* Na6VMn2F18 (sodium vanadium manganese fluoride) (P-3m1, No. 164): PBE+U cell length a 9.646 Å, unit-cell parameter c 4.639 Å
* antifluorite Rb2S (Fm-3m, No. 225), under an applied pressure of 3 GPa: PBE cell length a 7.478 Å, crystal density 3.224 g/cm^3, ⟨dNN⟩ 3.238 Å, minimum distance from S to its nearest neighbors 3.238 Å, longest S–X distance (X = first-shell neighbor) 3.238 Å, relative volume variation -13.05 % [experiment: Rb2S (Fm-3m) at ambient pressure: a = 7.65 Å, density = 2.91 g/cm³ (293 K)]
* Mg3NF3 (Pm-3m, No. 221): PBEsol cell length a 4.218 Å, crystal density 3.185 g/cm^3, ⟨dNN⟩ 2.109 Å [experiment: a = 4.216 Å (diffraction), density = 3.18 g/cm³ (cubic, X-ray density, powder X-ray diffraction)]
* In2GeSiO7 (Cm), -1% uniaxial strain along [100]: PBEsol cell length a 6.534 Å, unit cell dimension b 8.802 Å, unit-cell parameter c 4.859 Å, crystal density 5.370 g/cm^3, ⟨dNN⟩ 1.764 Å, minimum distance from In to its nearest neighbors 2.091 Å
* MgZn2O3 (magnesium zinc oxide) (R3, No. 146), under an applied pressure of 5 GPa: PBEsol cell length a 5.575 Å, unit-cell parameter c 15.33 Å, crystal density 4.904 g/cm^3, ⟨dNN⟩ 1.948 Å, minimum distance from Mg to its nearest neighbors 1.940 Å, longest Mg–X distance (X = first-shell neighbor) 1.961 Å
* In3GaSe4 (P3m1): PBE+D3(BJ) cell length a 3.963 Å, unit-cell parameter c 16.59 Å, crystal density 5.371 g/cm^3, ⟨dNN⟩ 2.616 Å, minimum distance from In to its nearest neighbors 2.627 Å, longest In–X distance (X = first-shell neighbor) 2.789 Å
* PbSnSeTe (P4/mmm, No. 123): PBEsol cell length a 4.405 Å, unit-cell parameter c 6.197 Å, crystal density 7.354 g/cm^3, ⟨dNN⟩ 3.099 Å, minimum distance from Sn to its nearest neighbors 3.099 Å, longest Sn–X distance (X = first-shell neighbor) 3.115 Å
* FeNiP2Br2 (Pm), at 3 GPa: PBEsol cell length a 5.162 Å, unit cell dimension b 3.355 Å, unit-cell parameter c 5.582 Å, crystal density 5.782 g/cm^3, ⟨dNN⟩ 2.243 Å, minimum distance from Ni to its nearest neighbors 2.176 Å